Within MEAM (force field), the V-Pd compound V8Pd (I4/mmm, no. 139) is found to have an atomic volume of 14.0 A^3/atom. AgAlS2 (P3m1) (+3% biaxial strain in the (0001) plane) was studied in WC, where its strain energy per atom equals 14.36 meV/atom and its average in-plane stress (tensile positive) equals 4.052 GPa. Ca4N2HI (R-3m, no. 166) was studied in LDA (VWN), where its CBM effective mass equals 0.74 m_e. K2NiF4-type Ba2ZrO4 (-4.5% biaxial strain in the (001) plane, other dimensions held) was studied in GW (G0W0@r²SCAN), where its calculated E_gap equals 4.70 eV. Within DFT (LDA), BaPb3Se4 (Cmmm) (remark: doubtful) is found to have a CBM effective mass of 0.14 m_e. Within DFT-PBEsol, the Os-Ga compound OsGa2 (I4/mmm, no. 139) (remark: without LO-TO splitting) is found to have a highest phonon wavenumber at q = 0 (without LO–TO splitting) of 269 cm^-1. Na3Sr3AsSb2 (P-62m, no. 189) was studied in vdW-DF2 (remark: without LO-TO splitting), where its highest phonon wavenumber at q = 0 (without LO–TO splitting) equals 180 cm^-1. Within PBEsol+D3(BJ)-ATM, Mg4Se3Te (Cm) (+1% uniaxial strain along [010]) is found to have an average electronic part of the relative permittivity of 5.029 and a static refractive index n(0) averaged over directions of 2.243. Within evGW@r²SCAN, Ba3SrZn2As2Sb2 (Pm, no. 6) is found to have a calculated E_gap of 1.10 eV. Within DFT-HSE06, KInS (potassium indium sulfide) (P21/m, no. 11) (+3% biaxial strain in the (001) plane) is found to have a calculated E_gap of 1.32 eV. Within vdW-DF3-opt1, PtGaF6 (platinum gallium fluoride) (C2/m, no. 12) (remark: doubtful: it includes the strain energy of another functional's geometry) is found to have a ΔE_f of -1.81 eV atom⁻¹. Within WC, AlBP2 (P3m1, no. 156) (+0.5% uniaxial strain along [1-100]) is found to have a calculated minimum direct band gap of 1.198 eV. SrIn2PbCl6 (R3) was studied in vdW-DF, where its atomic volume equals 36.1 A^3/atom. Within DFT-PBEsol, Cu2CdSiSe3Te (Cm, no. 8) is found to have a compression modulus of 66 GPa. Within DFT-PBEsol, InGa3Sb3As (Pm) is found to have an atomic volume of 28.4 A^3/atom. Within DFT-HSE06, TlSe-type TlInTe2 is found to have a calculated E_gap of 0.69 eV. Measurements on it find a band gap of 0.86 eV (indirect). Within DFT (LDA), the Cr-Pb compound CrPb2 (P6422, no. 181) is found to have a spin polarization near E_F of -0.29 % and a maximum local spin moment of 4.240 μB. Within DFT-r2SCAN, AlSb (aluminum antimonide) (-1.2% biaxial strain in the (001) plane) is found to have a softest optical mode frequency at q = 0 (negative if unstable) of 319.4 cm^-1, a κ_l,avg (300 K) of 59.12 W/(m·K), a lattice contribution to the thermal conductivity normal to the c axis at room temperature of 58.03 W/(m·K), a κ_ph ∥ c at room temperature of 61.29 W/(m·K) and a Tr(κ_L)/3 at room temperature with zero isotopic mass variance of 61.67 W/(m·K). Experimentally, unstrained AlSb (sphalerite, F-43m) has a thermal conductivity of 60 W/(m K) (300 K). Experimentally, unstrained AlSb (zincblende, F-43m) has a thermal conductivity of 57 W/(m K) (298 K) and a thermal conductivity of 0.56 W/(cm K), or 56 W/(m K) (300 K). InGa2PSb2 (P3m1) (at 4 GPa) was studied in DFT-PBEsol, where its mean density of states in a window of roughly ±0.2 eV centred on E_F equals 0.091 states/eV per atom. GeS2 (Ibam, no. 72) was studied in RPA@r²SCAN (remark: doubtful: it includes the strain energy of another functional's geometry), where its ΔE_f equals -0.48 eV atom⁻¹. In the lab, GeS2 (P21/c) shows a formation enthalpy of -125 kJ/mol (at 298 K, by fluorine bomb calorimetry). Y3ScS6 (Cm) was studied in rVV10 (remark: doubtful), where its CBM effective mass equals 0.61 m_e. 4H-GaSe (-2% uniaxial strain along [1-100]) was studied in rVV10, where its atomic volume equals 25.4 A^3/atom. As measured, unstrained GaSe (P63mc) has a volume of 24.41 Å³/atom (diffraction). Within MACE-MPA-0 (machine-learned potential), Rb2RuO2Cl4 (I4/mmm, no. 139) is found to have a ΔE_f of -1.31 eV atom⁻¹. Within optB88-vdW, MgAg2GeO4 (I-4, no. 82) (remark: doubtful) is found to have an orientationally averaged effective hole mass (harmonic average) of 2.656 m_e.